Simulation summary

* rhombohedral Bi$_2$NiSe (space group R-3m): r²SCAN volume 24.9 Å³/atom
* Sr3Al4Si2 (space group P-3m1): r²SCAN volume 26.0 Å³/atom
* celestine (strontium sulfate) (space group Pnma): HSE06 volume 13.1 Å³/atom; vs lab value: volume = 12.83 Å³/atom (diffraction)
* tetragonal BiSrI (space group I4/mmm): r²SCAN+rVV10 volume 35.0 Å³/atom
* tetragonal Al$_2$Au$_2$Sr (space group P4/nmm): r²SCAN volume 21.2 Å³/atom
* rhombohedral chromium(III) selenide (space group R-3): r²SCAN+rVV10 volume 20.1 Å³/atom; vs lab value: volume = 19.49 Å³/atom (diffraction)
* half-Heusler BiNiSc: r²SCAN+rVV10 volume 19.7 Å³/atom
* trigonal Sr$_3$O$_2$CN$_2$ (space group P-3m1): r²SCAN volume 16.9 Å³/atom
* tetragonal PbTh (space group I4$_1$/amd): r²SCAN+rVV10 volume 30.2 Å³/atom; vs lab value: volume = 29.15 Å³/atom (diffraction)
* tetragonal H$_2$O (water) (space group I4$_1$md): r²SCAN+rVV10 volume 9.8 Å³/atom; vs lab value: H2O (R-3): volume = 8.32 Å³/atom (diffraction)
* rhombohedral LiSbTeO$_6$ (space group R3): r²SCAN volume 11.0 Å³/atom
* tetragonal PtW (space group P4/mmm): r²SCAN volume 15.3 Å³/atom
* monoclinic InTeCl (indium telluride chloride) (space group P2$_1$/m): r²SCAN+rVV10 volume 32.1 Å³/atom
* hexagonal SnZr$_2$N (space group P6$_3$/mmc): r²SCAN volume 17.3 Å³/atom
* Y2O2(O2) (space group C2/m): HSE06 volume 12.8 Å³/atom; vs lab value: Y2O2(O2) (P21/c): volume = 17.16 Å³/atom (diffraction)
* Li3Zn3PTe3 (space group Cmc21): HSE06 volume 23.0 Å³/atom